{"compound": "MnHgTe2", "space_group": "No. 115", "method": "WC", "remark": "not the ground state; doubtful", "electronic density of states near the Fermi level (within about 0.2 eV) [states/eV per atom]": 0.110, "spin polarization near E_F [%]": 8.21}
{"compound": "Ag3LiO2", "space_group": "No. 72", "system": "biaxial ε_∥ = +0.75%, (001) plane", "method": "GGA-PBEsol", "first-shell Ag bond distance (max.) [Å]": 2.114, "out-of-plane strain normal to (001) [%]": -0.521}
{"compound": "Al4Ba", "space_group": "No. 139", "method": "PET-MAD-S 1.6 (machine-learned potential)", "remark": "without LO-TO splitting", "highest Γ-point phonon frequency [1/cm]": 311}
{"compound": "W3ZrSi4", "space_group": "No. 25", "method": "GGA-PBE", "electronic density of states near the Fermi level (within about 0.2 eV) [states/eV per atom]": 0.422}
{"compound": "PbZrBa2O6", "space_group": "No. 123", "system": "biaxial ε_∥ = +1.2%, (001) plane", "method": "AM05", "remark": "doubtful", "hole effective mass (harmonic mean over directions) [m₀]": 1.387}
{"compound": "NiFeB2", "space_group": "No. 38", "system": "biaxial ε_∥ = +1.2%, (001) plane", "method": "GGA-PBE", "first-shell Fe bond distance (max.) [Å]": 2.179, "out-of-plane strain normal to (001) [%]": -0.862}
{"compound": "Ga2InP2As", "space_group": "No. 119", "method": "WC", "hole effective mass (harmonic mean over directions) [m₀]": 0.089}
{"compound": "Sc3YLa2O9", "space_group": "No. 156", "method": "r²SCAN", "calculated direct band gap [eV]": 3.594}
{"compound": "ordered NaCl0.8Br0.2", "space_group": "No. 166", "system": "biaxial ε_∥ = -2.25%, (0001) plane", "method": "r²SCAN", "average volume per atom [Å3/atom]": 21.9}
{"compound": "MoZrLi2O4", "space_group": "No. 187", "method": "GGA-PBEsol", "crystallographic density D_x [g cm⁻³]": 5.609, "mean NN distance [Å]": 2.065, "a-axis length [Å]": 2.936, "length of lattice vector c [Å]": 10.51, "average of the 6 shortest interatomic distances from the Zr site [Å]": 2.199}
{"compound": "Sc3BePS4", "space_group": "No. 215", "method": "GGA-PBE", "elastic stiffness constant C44 [GPa]": 47.26}
{"compound": "Ga3P2As", "space_group": "No. 156", "method": "SevenNet-l3i5 (machine-learned potential)", "average volume per atom [Å3/atom]": 21.7}
{"compound": "InGaTe2", "space_group": "P4/mmm", "method": "SevenNet-l3i5 (machine-learned potential)", "average volume per atom [Å3/atom]": 29.1}
{"compound": "AgBiV4O12", "space_group": "P-1", "system": "at 5 GPa", "method": "DFT-LDA", "calculated direct band gap [eV]": 0.721}
{"compound": "ordered Hf0.25Zr0.5Ti0.25O2", "space_group": "No. 8", "system": "ε_[100] = -2.4%, uniaxial", "method": "r²SCAN", "a-axis length [Å]": 10.82, "length of lattice vector b [Å]": 3.978, "length of lattice vector c [Å]": 7.927, "crystallographic density D_x [g cm⁻³]": 5.539, "mean NN distance [Å]": 2.009, "smallest first-neighbour distance of titanium [Å]": 1.937}
{"compound": "calcite-type VBO3", "space_group": "No. 167", "system": "treated as non-magnetic", "method": "rSCAN", "calculated bandgap [eV]": 0.00}
{"compound": "ordered Zn0.25Cd0.75S0.75Se0.25", "space_group": "No. 1", "method": "SevenNet-0+D3(BJ) (machine-learned potential)", "average volume per atom [Å3/atom]": 24.5}
{"compound": "ordered LaGa0.5Al0.5S3", "space_group": "No. 123", "method": "MACE-MPA-0 (machine-learned potential)", "formation energy per atom [eV atom⁻¹]": -1.25}
{"compound": "TaMoCo4Ni2", "space_group": "Amm2", "method": "DFT-LDA", "a-axis length [Å]": 4.050, "length of lattice vector b [Å]": 5.093, "length of lattice vector c [Å]": 8.632, "crystallographic density D_x [g cm⁻³]": 11.75, "mean NN distance [Å]": 2.439, "smallest first-neighbour distance of nickel [Å]": 2.400}
{"compound": "ordered Sn0.5Ge0.5O2", "space_group": "No. 88", "method": "GGA-PBE", "elastic stiffness constant C33 [GPa]": 158.8, "elastic stiffness constant C44 [GPa]": 22.51}
{"compound": "CdCl2-type NiCl2", "space_group": "No. 166", "system": "biaxial ε_∥ = +2%, (0001) plane", "method": "HSE", "calculated bandgap [eV]": 4.08, "experiment": "unstrained NiCl2 (R-3m): band gap = 4.7 eV"}
{"compound": "Sr2H2ClBr", "space_group": "P4mm", "system": "+1.6% uniaxial strain along [100]", "method": "GW (G₀W₀@LDA)", "calculated direct band gap [eV]": 5.919}
{"compound": "GeBi2Sb2Te7", "space_group": "No. 164", "system": "biaxial ε_∥ = -1.2%, (0001) plane", "method": "rev-vdW-DF2", "hole effective mass (harmonic mean over directions) [m₀]": 0.049, "E_strain [meV/atom]": 2.250, "average in-plane stress (tensile positive) [GPa]": -0.861}
{"compound": "PdFeAsCl", "space_group": "No. 25", "method": "rev-vdW-DF2", "crystallographic density D_x [g cm⁻³]": 5.710, "mean NN distance [Å]": 2.476, "a-axis length [Å]": 3.666, "length of lattice vector b [Å]": 3.706, "length of lattice vector c [Å]": 5.836, "average of the 8 shortest interatomic distances from the Pd site [Å]": 2.577}
{"compound": "cubic spinel In5AgS8", "space_group": "No. 216", "system": "biaxial ε_∥ = +2%, (001) plane", "method": "SevenNet-0 (machine-learned potential)", "average volume per atom [Å3/atom]": 23.9}
{"compound": "ordered PbS0.5Se0.5", "system": "nanosheet", "method": "PET-OMAD-S (machine-learned potential)", "remark": "without LO-TO splitting", "highest Γ-point phonon frequency [1/cm]": 237}
{"compound": "antifluorite SnMg2", "system": "under 2 GPa", "method": "SevenNet-l3i5 (machine-learned potential)", "average volume per atom [Å3/atom]": 25.2, "experiment": "SnMg2 (Fm-3m) at ambient pressure: volume = 25.73 Å³/atom (diffraction)"}
{"compound": "MoVO5", "space_group": "No. 85", "system": "biaxial ε_∥ = +1.2%, (001) plane", "method": "DFT-LDA", "magnetization M [Bohr magnetons per atom]": 0.00}
{"compound": "ordered Sn0.625Ge0.125Si0.25", "space_group": "No. 8", "method": "DFT-LDA", "electronic density of states near the Fermi level (within about 0.2 eV) [states/eV per atom]": 0.047}
{"compound": "ordered In0.5Ga0.5P", "space_group": "No. 156", "system": "biaxial ε_∥ = -0.8%, (0001) plane", "method": "PW91", "E_strain [meV/atom]": 1.368, "average in-plane stress (tensile positive) [GPa]": -1.149}
{"compound": "ordered CuAlS1.5Se0.5", "space_group": "No. 5", "method": "PET-MAD-S 1.6+D3(BJ) (machine-learned potential)", "G_VRH [GPa]": 31.86, "isotropic Young's modulus in the Voigt–Reuss–Hill (VRH) scheme [GPa]": 84.66, "polycrystalline Poisson's ratio ν (Hill average)": 0.328, "polycrystalline longitudinal elastic wave velocity v_l [km/s]": 5.629, "transverse sound velocity v_t of the polycrystalline aggregate [km/s]": 2.845, "Θ_D (elastic) [K]": 357.2}
{"compound": "Al7CoTa4", "space_group": "No. 44", "method": "MACE-MPA-0 (machine-learned potential)", "G_VRH [GPa]": 60.48, "isotropic Young's modulus in the Voigt–Reuss–Hill (VRH) scheme [GPa]": 160.9}